First-principles data

## A15 V₃Sn in Pm3̄n, -3.6% uniaxial strain along [111], other dimensions held
HSE06 hybrid DFT results
calculated band gap: 0.00 eV
lab value: unstrained V3Sn (Pm-3n): band gap = 0 eV (a metal, no gap)

## rhombohedral H₄MnAs₃NS₆ in R3, +2.25% biaxial strain in the (0001) plane
r2SCAN+rVV10 results
hole mass (harmonic mean over directions): 2.082 m_e
largest spin moment on one atom: 4.440 μB
energy relative to the unstrained cell: 4.114 meV/atom
mean in-plane stress, positive in tension: 1.572 GPa